Relaxed structures from a DFT study of Br on P's site in GaP (F-43m)

They can include metastable forms and reference structures, such as a clean host or a free molecule. Learned potentials proposed many of the starting structures, and made any amorphous part.

A periodic cell (BrGa27P26, charge +2), relaxed in HSE06:
54
Lattice="-8.178 0 8.178 0 8.178 8.178 -8.178 8.178 0" pbc="T T T"
Ga -5.444 2.731 2.729
Ga -2.722 5.449 2.733
Ga -0.198 2.937 2.924
Ga -5.255 7.991 2.92
P -4.082 4.089 4.091
P -6.841 6.795 4.106
P -9.553 9.512 4.104
Ga -10.902 5.466 5.449
Ga -2.723 2.733 5.453
Ga -5.44 5.449 5.452
Ga -0.003 5.45 5.45
Ga -8.163 8.192 5.483
Ga -2.723 8.166 5.451
Ga -5.457 10.895 5.493
P -6.856 4.107 6.794
P -9.542 6.822 6.811
P -4.083 6.81 6.813
P -12.25 9.511 6.799
P -6.812 9.54 6.835
P -9.539 12.269 6.812
Ga -5.253 2.936 7.977
Ga -0.191 7.994 7.982
Ga -2.724 5.449 8.171
Ga -8.168 5.496 8.184
Ga -10.87 8.192 8.19
Ga -5.444 8.175 8.173
Ga -8.18 10.909 8.173
Ga -2.766 10.897 8.183
Ga -5.462 13.598 8.19
P -9.558 4.106 9.497
P -12.247 6.794 9.511
P -6.812 6.836 9.54
Br -14.983 9.494 9.546
P -9.518 9.541 9.541
P -4.105 9.541 9.54
P -6.813 12.247 9.541
P -12.246 12.283 9.582
P -9.553 14.973 9.568
Ga -5.458 5.494 10.895
Ga -8.18 8.174 10.907
Ga -2.754 8.191 10.889
Ga -10.862 10.895 10.895
Ga -8.163 13.599 10.891
P -6.812 9.541 12.245
P -9.539 6.809 12.269
P -12.245 9.58 12.287
P -14.947 12.282 12.286
P -9.543 12.279 12.269
P -12.262 15 12.267
Ga -5.463 8.191 13.596
Ga -8.169 10.897 13.586
P -9.559 9.582 14.972
P -12.26 12.28 14.987
P -14.96 14.973 14.978

A periodic cell (BrGa27P26, charge +1, net moment 1 μB), relaxed in HSE06:
54
Lattice="-8.178 0 8.178 0 8.178 8.178 -8.178 8.178 0" pbc="T T T"
Ga -5.433 2.725 2.727
Ga -0.18 2.891 2.903
Ga -5.25 7.972 2.909
P -4.071 4.084 4.088
P -6.828 6.783 4.101
P -9.542 9.515 4.093
Ga -10.897 5.457 5.439
Ga -2.718 8.16 5.443
Ga -10.895 10.885 5.444
Ga -5.438 5.434 5.453
Ga -8.164 8.181 5.461
Ga -5.455 10.895 5.471
P -6.838 4.093 6.793
P -9.537 6.816 6.803
P -4.077 6.8 6.806
P -12.248 9.515 6.794
P -6.809 9.533 6.821
P -9.54 12.262 6.798
Ga -5.258 2.891 7.984
Ga -0.183 7.977 7.979
Ga -8.168 5.47 8.17
Ga -10.878 8.183 8.175
Ga -5.439 8.168 8.162
Ga -8.178 10.906 8.159
Ga -2.745 10.895 8.175
Ga -10.901 13.613 8.168
Ga -5.456 13.598 8.176
P -9.545 4.093 9.499
P -12.239 6.782 9.507
P -6.807 6.821 9.528
Br -14.98 9.453 9.537
P -9.516 9.535 9.528
P -4.095 9.534 9.53
P -6.806 12.24 9.535
P -12.248 12.27 9.56
P -9.551 14.965 9.554
Ga -10.886 5.435 10.898
Ga -5.45 5.47 10.889
Ga -8.175 8.167 10.896
Ga -2.736 8.186 10.887
Ga -10.871 10.894 10.883
Ga -8.161 13.6 10.885
P -6.809 9.534 12.242
P -9.532 6.803 12.261
P -12.241 9.568 12.278
P -14.957 12.269 12.269
P -9.537 12.268 12.256
P -12.256 14.994 12.256
Ga -5.451 8.185 13.599
Ga -8.164 10.898 13.591
Ga -16.349 13.613 13.614
P -9.551 9.568 14.963
P -12.256 12.27 14.98
P -14.963 14.967 14.964

A periodic cell (BrGa27P26), relaxed in HSE06:
54
Lattice="-8.178 0 8.178 0 8.178 8.178 -8.178 8.178 0" pbc="T T T"
Ga -2.739 0.048 2.708
Ga -5.444 2.764 2.724
Ga -8.165 5.473 2.743
Ga -0.126 2.896 2.856
Ga -4.747 7.477 3.421
P -4.096 4.137 4.072
P -6.889 6.818 4.14
P -9.549 9.565 4.096
Ga -5.462 0.048 5.427
Ga -2.74 2.779 5.429
Ga -10.903 5.476 5.445
Ga -5.47 5.481 5.445
Ga -8.19 8.2 5.464
P -6.858 4.101 6.823
P -9.549 6.85 6.798
P -4.109 6.848 6.811
P -12.254 9.567 6.795
P -6.822 9.574 6.811
P -9.541 12.303 6.805
Ga -5.315 2.898 8.039
Ga -0.133 8.079 8.035
Ga -10.91 2.75 8.163
Ga -13.604 5.473 8.183
Ga -8.181 5.491 8.167
Ga -2.74 5.497 8.155
Ga -10.884 8.203 8.156
Ga -5.456 8.211 8.172
Ga -8.173 10.944 8.173
P -9.521 4.101 9.494
P -12.209 6.823 9.456
P -6.818 6.849 9.529
P -9.537 9.575 9.524
P -4.094 9.579 9.528
P -6.809 12.304 9.538
Br -14.916 9.46 9.61
P -12.246 12.305 9.559
P -9.544 15.008 9.555
Ga -10.905 5.482 10.874
Ga -5.457 5.503 10.891
Ga -8.177 8.211 10.89
Ga -10.888 10.924 10.909
P -9.537 6.847 12.237
P -12.245 9.636 12.279
P -6.82 9.579 12.25
P -14.964 12.305 12.282
P -9.544 12.296 12.253
P -12.262 15.029 12.262
Ga -8.192 5.497 13.607
Ga -10.931 8.192 13.595
Ga -13.613 10.924 13.639
Ga -8.186 10.929 13.611
P -9.552 9.584 14.969
P -12.269 12.294 14.985
P -14.969 15.008 14.98

A periodic cell (BrGa27P26, charge -1, net moment 1 μB), relaxed in HSE06:
54
Lattice="-8.178 0 8.178 0 8.178 8.178 -8.178 8.178 0" pbc="T T T"
Ga -5.42 2.768 2.734
Ga -8.173 5.488 2.719
Ga -10.898 8.223 2.796
Ga -7.963 10.729 3.022
Ga -6.217 8.961 3.134
P -4.032 4.134 4.064
P -6.878 6.904 4.089
P -9.569 9.547 4.213
Ga -8.147 2.738 5.408
Ga -5.407 5.565 5.357
Ga -2.705 2.782 5.47
Ga -10.859 5.45 5.497
Ga -13.593 8.193 5.462
Ga -8.231 8.146 5.567
P -6.781 4.168 6.712
P -4.081 6.863 6.81
P -12.16 9.529 6.784
P -6.794 9.581 6.816
P -9.525 12.322 6.839
P -9.527 6.766 6.933
Ga -0.474 7.671 7.628
Ga -5.22 2.937 7.918
Ga -10.79 2.721 8.241
Ga -8.115 5.389 8.244
Ga -2.712 5.514 8.191
Ga -5.438 8.223 8.184
Ga -8.16 10.942 8.187
Ga -13.506 5.521 8.284
Ga -10.925 8.114 8.286
Br -14.669 9.191 8.809
P -9.522 9.567 9.544
P -6.783 6.839 9.552
P -4.055 9.561 9.565
P -12.271 12.309 9.556
P -6.791 12.306 9.552
P -9.569 15.039 9.597
P -9.301 3.9 9.653
P -12.26 6.866 9.715
Ga -10.801 5.408 10.796
Ga -8.169 8.196 10.909
Ga -10.907 10.918 10.891
Ga -13.621 13.672 10.942
P -9.523 6.807 12.242
P -12.324 9.608 12.235
P -9.529 12.281 12.247
P -6.771 9.547 12.257
P -12.222 14.997 12.308
P -14.922 12.342 12.356
Ga -10.953 8.187 13.528
Ga -8.16 5.488 13.639
Ga -13.532 10.999 13.715
P -9.588 9.581 14.879
P -14.891 14.92 14.954
P -12.173 12.292 15.103

A periodic cell (BrGa27P26, charge -2), relaxed in HSE06:
54
Lattice="-8.178 0 8.178 0 8.178 8.178 -8.178 8.178 0" pbc="T T T"
Ga -0.409 0.686 0.691
Ga -5.444 2.729 2.715
Ga -8.11 10.451 2.66
Ga -6.135 8.865 3.118
P -4.05 4.104 4.044
P -6.87 6.819 4.097
P -9.595 9.456 4.139
Ga -2.659 2.749 5.381
Ga -5.424 5.49 5.375
Ga -8.244 8.105 5.517
P -12.116 9.479 6.668
P -6.794 4.11 6.752
P -4.074 6.813 6.796
P -6.816 9.531 6.784
P -9.499 12.28 6.772
P -9.551 6.726 6.869
Ga -5.112 2.939 7.841
Ga -2.656 5.487 8.142
Ga -10.895 2.779 8.154
Ga -8.168 5.383 8.229
Ga -13.619 5.549 8.162
Ga -10.936 8.076 8.236
Ga -5.439 8.192 8.161
Ga -8.169 10.905 8.165
Br -14.195 9.016 8.719
P -6.795 6.806 9.524
P -9.525 9.509 9.519
P -4.064 9.531 9.541
P -12.201 12.287 9.522
P -6.802 12.273 9.524
P -9.437 3.97 9.601
P -12.301 6.819 9.64
P -9.561 14.992 9.59
Ga -10.86 5.434 10.778
Ga -8.185 8.146 10.912
Ga -10.895 10.852 10.895
Ga -13.678 13.562 10.895
Ga -8.18 13.611 10.902
Ga -10.975 16.284 10.967
P -15.049 12.152 12.164
P -9.524 6.743 12.25
P -12.259 9.538 12.292
P -6.79 9.508 12.255
P -9.527 12.225 12.258
P -12.321 14.905 12.28
Ga -10.865 8.146 13.59
Ga -8.166 10.851 13.626
Ga -13.606 10.958 13.619
Ga -16.233 13.609 13.586
Ga -10.906 13.58 13.633
Ga -13.686 16.255 13.664
P -9.566 9.535 14.987
P -12.291 12.286 15.017
P -15.097 15 15.026

A periodic cell (BrGa27P26, charge -4), relaxed in HSE06:
54
Lattice="-8.178 0 8.178 0 8.178 8.178 -8.178 8.178 0" pbc="T T T"
Ga -0.163 0.378 0.418
Ga -7.937 10.117 2.462
Ga -5.452 2.737 2.748
Ga -5.858 8.569 2.844
P -4.06 4.113 4.064
P -6.847 6.783 4.135
P -9.519 9.42 4.061
Ga -2.573 2.736 5.296
Ga -8.181 2.721 5.519
Ga -5.448 5.445 5.471
Ga -8.246 8.084 5.51
Ga -5.489 10.947 5.457
P -12.044 9.462 6.577
P -6.843 4.111 6.841
P -4.096 6.857 6.825
P -6.852 9.509 6.828
P -9.512 12.28 6.776
P -9.566 6.739 6.922
Ga -4.615 3.427 7.366
Ga -10.905 2.78 8.224
Ga -2.778 5.398 8.154
Ga -13.68 5.58 8.211
Ga -10.971 8.14 8.216
Ga -5.473 8.176 8.207
Ga -8.194 10.916 8.177
Ga -8.23 5.335 8.271
Br -14.069 9.368 8.469
P -9.558 9.534 9.548
P -6.838 6.78 9.577
P -4.094 9.515 9.581
P -12.3 12.269 9.606
P -6.835 12.283 9.564
P -9.607 14.94 9.559
P -9.464 3.936 9.682
P -12.384 6.925 9.675
Ga -10.921 5.454 10.8
Ga -8.207 8.159 10.939
Ga -10.948 10.896 10.93
Ga -8.224 13.628 10.947
Ga -13.712 13.515 10.978
Ga -10.964 16.255 10.97
P -15.118 12.093 12.181
P -9.55 6.762 12.285
P -12.279 9.546 12.323
P -6.82 9.533 12.296
P -9.558 12.233 12.304
P -12.358 14.91 12.307
Ga -10.891 8.192 13.629
Ga -16.245 13.595 13.626
Ga -10.935 13.606 13.679
Ga -13.672 16.299 13.692
P -9.592 9.555 15.02
P -12.331 12.292 15.064
P -15.141 15.073 15.073

A periodic cell (BrGa27P26, charge -3, net moment 1 μB), relaxed in HSE06:
54
Lattice="-8.178 0 8.178 0 8.178 8.178 -8.178 8.178 0" pbc="T T T"
Ga -0.226 0.432 0.452
Ga -7.948 10.147 2.502
Ga -5.456 2.732 2.734
Ga -5.873 8.593 2.904
P -4.066 4.109 4.059
P -6.865 6.792 4.134
P -9.528 9.429 4.075
Ga -2.575 2.756 5.296
Ga -5.447 5.466 5.429
Ga -8.182 2.702 5.488
Ga -8.25 8.095 5.524
P -12.033 9.481 6.569
P -6.831 4.13 6.79
P -4.091 6.827 6.819
P -6.839 9.52 6.817
P -9.517 12.28 6.787
P -9.57 6.733 6.911
Ga -4.82 3.217 7.559
Ga -10.908 2.789 8.21
Ga -13.678 5.588 8.207
Ga -10.964 8.133 8.222
Ga -5.466 8.175 8.193
Ga -8.187 10.909 8.178
Ga -10.892 13.629 8.168
Ga -8.218 5.348 8.266
Br -14.076 9.312 8.511
P -9.549 9.525 9.542
P -6.827 6.784 9.56
P -4.09 9.52 9.567
P -12.236 12.298 9.572
P -6.828 12.282 9.551
P -9.593 14.96 9.589
P -9.452 3.934 9.666
P -12.374 6.917 9.678
Ga -10.906 5.451 10.797
Ga -8.198 8.153 10.929
Ga -10.922 10.877 10.923
Ga -8.209 13.617 10.939
Ga -13.708 13.527 10.95
Ga -10.976 16.272 10.976
P -15.103 12.1 12.169
P -9.543 6.759 12.272
P -6.814 9.526 12.282
P -12.265 9.553 12.328
P -9.555 12.238 12.296
P -12.354 14.909 12.302
Ga -10.885 8.171 13.618
Ga -13.653 10.96 13.633
Ga -16.252 13.602 13.615
Ga -10.94 13.598 13.674
Ga -13.68 16.295 13.686
P -9.602 9.56 15.002
P -12.335 12.301 15.065
P -15.148 15.073 15.072

A periodic cell (BrGa27P26, charge +2), relaxed in DD-RSH-CAM:
54
Lattice="-8.178 0 8.178 0 8.178 8.178 -8.178 8.178 0" pbc="T T T"
Ga -5.443 2.732 2.73
Ga -2.722 5.449 2.73
Ga -0.19 2.931 2.916
Ga -5.261 7.997 2.914
P -4.081 4.09 4.093
P -6.843 6.798 4.104
P -9.55 9.51 4.101
Ga -10.902 5.465 5.449
Ga -5.443 5.449 5.453
Ga -8.162 8.192 5.484
Ga -2.723 8.168 5.452
Ga -10.901 10.906 5.453
Ga -5.457 10.895 5.494
Ga -8.178 13.627 5.45
P -6.86 4.105 6.796
P -9.542 6.822 6.811
P -4.082 6.809 6.812
P -12.253 9.509 6.802
P -6.812 9.54 6.837
P -9.541 12.27 6.811
Ga -5.261 2.929 7.984
Ga -0.185 8.001 7.988
Ga -2.724 5.449 8.174
Ga -8.168 5.497 8.184
Ga -10.869 8.192 8.191
Ga -5.443 8.173 8.172
Ga -8.181 10.91 8.172
Ga -2.767 10.896 8.184
Ga -5.463 13.596 8.19
P -9.556 4.104 9.493
P -12.249 6.797 9.509
P -6.812 6.837 9.54
Br -14.983 9.496 9.546
P -9.516 9.541 9.541
P -4.106 9.541 9.54
P -6.813 12.245 9.541
P -12.249 12.281 9.585
P -9.551 14.976 9.571
Ga -5.458 5.496 10.895
Ga -8.181 8.172 10.908
Ga -2.755 8.191 10.889
Ga -10.861 10.895 10.895
Ga -8.162 13.598 10.89
P -6.812 9.541 12.244
P -9.54 6.808 12.27
P -12.247 9.582 12.285
P -14.944 12.28 12.283
P -9.544 12.28 12.269
P -12.261 15 12.268
Ga -5.464 8.191 13.595
Ga -8.169 10.896 13.584
P -9.557 9.585 14.973
P -12.26 12.281 14.987
P -14.958 14.976 14.98

A periodic cell (BrGa27P26, charge +1, net moment 1 μB), relaxed in DD-RSH-CAM:
54
Lattice="-8.178 0 8.178 0 8.178 8.178 -8.178 8.178 0" pbc="T T T"
Ga -5.432 2.725 2.727
Ga -0.177 2.891 2.9
Ga -5.249 7.973 2.91
P -4.07 4.085 4.089
P -6.831 6.783 4.101
P -9.54 9.511 4.091
Ga -2.718 8.16 5.444
Ga -10.895 10.884 5.444
Ga -5.438 5.433 5.454
Ga -8.163 8.18 5.463
Ga -5.453 10.895 5.473
P -6.845 4.091 6.794
P -9.539 6.817 6.801
P -4.077 6.801 6.806
P -12.251 9.511 6.797
P -6.809 9.533 6.822
P -9.54 12.263 6.798
Ga -5.261 2.891 7.986
Ga -0.182 7.98 7.98
Ga -8.17 5.474 8.169
Ga -10.877 8.182 8.175
Ga -5.439 8.167 8.163
Ga -8.178 10.906 8.158
Ga -2.748 10.895 8.173
Ga -10.902 13.613 8.169
Ga -5.456 13.597 8.176
P -9.543 4.092 9.493
P -12.239 6.782 9.504
P -6.807 6.821 9.528
Br -14.979 9.456 9.537
P -9.516 9.535 9.528
P -4.096 9.534 9.531
P -6.806 12.239 9.535
P -12.25 12.269 9.565
P -9.55 14.966 9.557
Ga -10.885 5.434 10.897
Ga -5.449 5.473 10.89
Ga -8.175 8.167 10.896
Ga -2.737 8.185 10.887
Ga -10.868 10.893 10.884
Ga -8.161 13.599 10.885
P -6.809 9.534 12.241
P -9.532 6.803 12.261
P -12.241 9.572 12.278
P -14.951 12.267 12.267
P -9.537 12.27 12.255
P -12.255 14.995 12.258
Ga -5.451 8.183 13.597
Ga -8.165 10.897 13.588
Ga -16.348 13.613 13.613
Ga -10.897 13.633 13.617
P -9.551 9.573 14.963
P -12.257 12.271 14.98
P -14.96 14.967 14.964

A periodic cell (BrGa27P26), relaxed in DD-RSH-CAM:
54
Lattice="-8.178 0 8.178 0 8.178 8.178 -8.178 8.178 0" pbc="T T T"
Ga -2.738 0.048 2.708
Ga -5.443 2.763 2.725
Ga -8.165 5.472 2.74
Ga -0.115 2.886 2.85
Ga -4.755 7.484 3.414
P -4.097 4.141 4.071
P -6.889 6.819 4.14
P -9.549 9.567 4.094
Ga -5.461 0.048 5.428
Ga -2.741 2.78 5.427
Ga -10.905 5.475 5.444
Ga -5.472 5.476 5.45
Ga -8.191 8.205 5.464
P -6.859 4.097 6.827
P -4.112 6.85 6.811
P -9.551 6.85 6.796
P -12.256 9.569 6.796
P -6.823 9.574 6.812
P -9.543 12.305 6.804
Ga -0.126 8.084 8.042
Ga -5.321 2.888 8.05
Ga -10.91 2.75 8.162
Ga -13.607 5.472 8.182
Ga -8.182 5.492 8.166
Ga -2.74 5.498 8.154
Ga -10.884 8.207 8.154
Ga -5.456 8.211 8.173
Ga -8.175 10.945 8.172
P -9.517 4.097 9.493
P -12.21 6.824 9.455
P -6.818 6.849 9.53
P -9.535 9.575 9.523
P -4.093 9.58 9.528
P -6.809 12.303 9.538
Br -14.905 9.448 9.622
P -12.246 12.306 9.56
P -9.544 15.009 9.555
Ga -10.901 5.479 10.871
Ga -5.455 5.503 10.892
Ga -8.175 8.211 10.889
Ga -10.887 10.924 10.907
P -9.538 6.849 12.234
P -12.248 9.638 12.277
P -6.82 9.58 12.251
P -14.963 12.306 12.282
P -9.544 12.297 12.252
P -12.262 15.031 12.262
Ga -8.193 5.498 13.606
Ga -10.93 8.192 13.596
Ga -13.616 10.924 13.64
Ga -8.187 10.929 13.61
P -9.552 9.584 14.97
P -12.27 12.295 14.985
P -14.97 15.01 14.98

A periodic cell (BrGa27P26, charge -1, net moment 1 μB), relaxed in DD-RSH-CAM with forces of up to 0.10 eV/Å left:
54
Lattice="-8.178 0 8.178 0 8.178 8.178 -8.178 8.178 0" pbc="T T T"
Ga -5.42 2.77 2.734
Ga -8.17 5.484 2.716
Ga -10.901 8.229 2.797
Ga -7.96 10.727 3.011
Ga -6.209 8.951 3.122
P -4.028 4.138 4.061
P -6.869 6.897 4.081
P -9.566 9.548 4.212
Ga -5.402 5.563 5.357
Ga -2.707 2.781 5.471
Ga -10.858 5.448 5.501
Ga -13.594 8.193 5.464
Ga -8.228 8.139 5.562
P -6.784 4.171 6.71
P -4.081 6.863 6.815
P -12.16 9.526 6.789
P -6.794 9.584 6.806
P -9.527 12.323 6.841
P -9.53 6.769 6.938
Ga -0.469 7.677 7.63
Ga -5.226 2.934 7.921
Ga -10.789 2.723 8.244
Ga -8.117 5.389 8.246
Ga -2.71 5.514 8.197
Ga -5.441 8.226 8.181
Ga -8.159 10.94 8.184
Ga -13.498 5.531 8.297
Ga -10.936 8.107 8.297
Br -14.682 9.189 8.803
P -6.784 6.842 9.55
P -9.524 9.565 9.539
P -6.789 12.306 9.547
P -4.058 9.563 9.563
P -12.274 12.308 9.558
P -9.565 15.046 9.601
P -9.298 3.899 9.655
P -12.282 6.888 9.749
Ga -10.803 5.411 10.787
Ga -5.444 5.497 10.942
Ga -8.171 8.196 10.907
Ga -10.905 10.916 10.889
P -9.524 6.804 12.238
P -12.317 9.596 12.227
P -9.53 12.282 12.246
P -6.77 9.546 12.254
P -12.22 14.996 12.311
P -14.921 12.341 12.353
Ga -10.95 8.181 13.53
Ga -8.161 5.487 13.638
Ga -8.145 10.916 13.583
Ga -13.524 10.995 13.707
P -9.588 9.585 14.878
P -14.887 14.916 14.958
P -12.177 12.294 15.109

A periodic cell (BrGa27P26, charge -2), relaxed in DD-RSH-CAM:
54
Lattice="-8.178 0 8.178 0 8.178 8.178 -8.178 8.178 0" pbc="T T T"
Ga -0.402 0.681 0.685
Ga -5.443 2.729 2.713
Ga -8.106 10.454 2.657
Ga -6.129 8.86 3.11
P -4.049 4.107 4.041
P -6.863 6.816 4.09
P -9.594 9.457 4.138
Ga -2.658 2.751 5.38
Ga -5.423 5.488 5.375
Ga -8.241 8.102 5.513
P -12.114 9.473 6.666
P -6.797 4.112 6.754
P -4.078 6.814 6.798
P -6.815 9.534 6.776
P -9.496 12.282 6.772
P -9.554 6.728 6.872
Ga -5.111 2.939 7.839
Ga -10.888 2.779 8.15
Ga -2.657 5.484 8.142
Ga -8.17 5.384 8.232
Ga -13.623 5.564 8.165
Ga -10.947 8.07 8.244
Ga -5.439 8.198 8.161
Ga -8.168 10.904 8.163
Br -14.194 9.019 8.718
P -6.795 6.81 9.523
P -9.526 9.506 9.514
P -4.057 9.534 9.539
P -12.203 12.287 9.526
P -6.798 12.275 9.519
P -9.433 3.968 9.607
P -9.553 14.989 9.583
P -12.322 6.834 9.665
Ga -10.863 5.436 10.773
Ga -8.186 8.146 10.914
Ga -10.893 10.849 10.894
Ga -13.681 13.563 10.897
Ga -8.178 13.607 10.899
Ga -10.971 16.28 10.965
P -9.523 6.737 12.249
P -15.054 12.15 12.16
P -12.254 9.529 12.287
P -6.786 9.505 12.255
P -9.526 12.225 12.258
P -12.324 14.908 12.283
Ga -10.864 8.138 13.588
Ga -8.164 10.848 13.624
Ga -13.602 10.958 13.612
Ga -16.228 13.612 13.589
Ga -10.908 13.579 13.635
Ga -13.694 16.249 13.675
P -9.561 9.526 14.983
P -12.297 12.29 15.024
P -15.123 15.015 15.047

A periodic cell (BrGa27P26, charge -4), relaxed in DD-RSH-CAM:
54
Lattice="-8.178 0 8.178 0 8.178 8.178 -8.178 8.178 0" pbc="T T T"
Ga -0.157 0.378 0.419
Ga -7.93 10.127 2.454
Ga -5.451 2.738 2.747
Ga -5.858 8.57 2.837
P -4.06 4.117 4.062
P -6.839 6.784 4.131
P -9.512 9.428 4.053
Ga -2.569 2.742 5.292
Ga -8.179 2.719 5.52
Ga -5.448 5.443 5.474
Ga -8.247 8.083 5.506
P -12.038 9.46 6.571
P -6.844 4.108 6.85
P -4.097 6.859 6.827
P -6.852 9.51 6.822
P -9.511 12.285 6.776
P -9.567 6.739 6.926
Ga -4.618 3.417 7.367
Ga -10.898 2.78 8.225
Ga -2.781 5.395 8.156
Ga -13.682 5.589 8.212
Ga -10.977 8.139 8.222
Ga -5.473 8.18 8.207
Ga -8.193 10.917 8.175
Ga -8.233 5.333 8.28
Br -14.066 9.372 8.467
P -9.557 9.534 9.547
P -6.837 6.782 9.576
P -4.089 9.517 9.581
P -12.309 12.264 9.605
P -6.831 12.285 9.561
P -9.604 14.937 9.552
P -9.459 3.928 9.695
P -12.394 6.933 9.688
Ga -10.921 5.455 10.795
Ga -8.208 8.157 10.94
Ga -10.948 10.895 10.928
Ga -8.221 13.629 10.945
Ga -13.72 13.513 10.982
Ga -10.959 16.254 10.97
P -15.13 12.084 12.176
P -9.551 6.756 12.285
P -12.28 9.541 12.318
P -6.818 9.533 12.295
P -9.556 12.233 12.303
P -12.361 14.911 12.309
Ga -10.89 8.187 13.627
Ga -13.667 10.948 13.629
Ga -16.24 13.596 13.625
Ga -10.937 13.604 13.68
Ga -13.679 16.297 13.699
P -9.589 9.55 15.02
P -12.336 12.292 15.068
P -15.157 15.081 15.084

A periodic cell (BrGa27P26, charge -3, net moment 1 μB), relaxed in DD-RSH-CAM:
54
Lattice="-8.178 0 8.178 0 8.178 8.178 -8.178 8.178 0" pbc="T T T"
Ga -0.219 0.43 0.45
Ga -7.941 10.155 2.495
Ga -5.454 2.732 2.733
Ga -5.872 8.593 2.897
P -4.066 4.113 4.056
P -6.859 6.792 4.13
P -9.522 9.436 4.068
Ga -2.571 2.763 5.292
Ga -5.447 5.464 5.431
Ga -8.181 2.7 5.488
Ga -8.251 8.094 5.52
P -12.027 9.479 6.563
P -6.834 4.129 6.796
P -4.092 6.829 6.82
P -6.838 9.521 6.811
P -9.514 12.284 6.787
P -9.571 6.733 6.915
Ga -4.82 3.213 7.558
Ga -10.902 2.79 8.21
Ga -13.68 5.599 8.208
Ga -10.971 8.13 8.227
Ga -5.466 8.18 8.193
Ga -8.185 10.909 8.176
Ga -10.895 13.626 8.168
Ga -8.222 5.345 8.274
Br -14.074 9.315 8.511
P -9.548 9.523 9.54
P -6.824 12.284 9.548
P -6.826 6.785 9.559
P -4.084 9.521 9.567
P -12.243 12.295 9.576
P -9.59 14.958 9.583
P -9.447 3.926 9.679
P -12.385 6.925 9.694
Ga -10.906 5.452 10.791
Ga -8.199 8.151 10.931
Ga -10.921 10.875 10.922
Ga -8.207 13.616 10.937
Ga -13.715 13.525 10.955
Ga -10.973 16.27 10.976
P -15.115 12.092 12.163
P -9.543 6.753 12.271
P -12.265 9.548 12.325
P -6.811 9.524 12.282
P -9.554 12.238 12.296
P -12.358 14.91 12.304
Ga -10.883 8.166 13.615
Ga -13.653 10.961 13.627
Ga -16.246 13.603 13.615
Ga -10.942 13.597 13.676
Ga -13.686 16.293 13.695
P -9.599 9.555 15.001
P -12.34 12.302 15.07
P -15.165 15.083 15.085
